r2SCAN meta-GGA gives orthorhombic IrNdGe in No. 62 (remark: 4f moments left out) a net moment of 0.00 μB per atom. HSE06 hybrid DFT gives half-Heusler PtTiGe in No. 216 a complexity factor of the electrons in HSE06 of 3, an electron mass in HSE06, in the lightest direction of 1.46 mₑ, an electron mass in HSE06, in the heaviest direction of 1.46 mₑ, a least vertical distance from the electrons' band to the next, near its edge, in HSE06 of 0.02 eV, an assured complexity factor of the electrons in HSE06 of 3 and an assured density-of-states mass of the electrons in HSE06 of 3.03 mₑ. DFT (PBEsol) predicts that TiV3 in P4/nmm has an energy of formation of 0.04 eV per atom. r2SCAN meta-GGA gives TaAu3 in Pm-3m a spin polarisation of the current, negative for the minority spin of 0.00 %, a lowest plasma frequency of any direction of 2.46 eV, a highest plasma frequency of any direction of 2.46 eV, a resistivity times mean free path of 19.2 10⁻¹⁶ Ω m², a resistivity times mean free path, along the best axis of 19.2 10⁻¹⁶ Ω m² and a resistivity times mean free path, along the worst axis of 19.2 10⁻¹⁶ Ω m². r2SCAN meta-GGA predicts that cubic WTi$_{3}$ in No. 225 has a net moment of 0.54 μB per atom. r²SCAN's bands fitted to HSE06's (with spin-orbit coupling) gives MgCN2 in R-3m a band gap of the bands used, in HSE06 with spin-orbit coupling of 5.08 eV. HSE06 hybrid DFT predicts that orthorhombic GaY$_{3}$S$_{6}$ in No. 36 has a calculated least direct gap of 3.08 eV and a calculated band gap with spin-orbit coupling of 3.05 eV. Measurements on it find a band gap of 2.88 eV (powder, optical absorption edge). rev-vdW-DF2 gives tetragonal TiOF in No. 123 a volume of 10.8 Å³ per atom.